* Zr2SiN4 (space group Imma), on the lattice of Ge2SiN4: PBE density of states within about 0.4 eV of the Fermi level 0.044 states/eV per atom
* SnLa2PbO6 (space group R3): LDA formation energy -2.72 eV per atom
* NiSrSi2O6 (space group C2/c): PET-OMat-S (machine-learned potential) lowest optical phonon at the zone centre (negative if imaginary) 39.96 cm⁻¹
* ZrCdAu6Se6 (space group R3): PBEsol shear modulus (Hill average) 8.35 GPa, Young's modulus (Hill average) 21.48 GPa, elastic constant C11 21.25 GPa, elastic constant C12 12.36 GPa, elastic constant C13 12.32 GPa
* 1T-HfS2: GW (G0W0@PBE) theoretical smallest direct gap 2.698 eV
* CuAl (space group P6_3/mmc): PBEsol (remark: without LO-TO splitting) highest zone-center phonon 310 cm⁻¹
* ZnSiSb2 (space group R3m), on the lattice of ZnSiBi2: PBE density of states within about 0.2 eV of the Fermi level 0.262 states/eV per atom, mean Fermi velocity 4.040 10⁵ m/s
* Al2SbAs (space group P-4m2): PET-MAD-S 1.6 (machine-learned potential) (remark: without LO-TO splitting) highest zone-center phonon 357 cm⁻¹
* ReMo3S8 (space group Imm2), +2.4% uniaxial strain along [100]: PBE+D3(BJ) longest distance from Mo to its first shell of neighbours 2.424 Å, mean transverse strain -0.546 %
* B2 IrLu, +1% biaxial strain in the (001) plane: PET-OMat-S (machine-learned potential) volume 19.0 Å³ per atom; vs measured: unstrained IrLu (Pm-3m): volume 18.46 Å³/atom (diffraction)
* CdFeBO4 (space group Pnma): r²SCAN largest spin moment on one atom 4.100 μB
* RhFe4Pr3B2 (space group P4/mbm): PBE volume 16.9 Å³ per atom
* Hf3Al3C5 (space group P63/mmc), +1% biaxial strain in the (0001) plane: PBEsol volume 11.9 Å³ per atom
* IrWO4 (space group Pmmm): WC (remark: doubtful: the average over energy may be far from the value at the Fermi level itself, and can even change the other way) density of states within about 0.4 eV of the Fermi level 0.474 states/eV per atom
* ordered K0.5Rb1.5NiO2 (space group Amm2), +2.4% biaxial strain in the (001) plane, other dimensions held: PBE mean distance to the nearest neighbour 2.167 Å, shortest distance from O to its first shell of neighbours 1.699 Å, longest distance from O to its first shell of neighbours 1.704 Å
* GaNiTlF6 (space group P-31c): PBE+U volume 13.7 Å³ per atom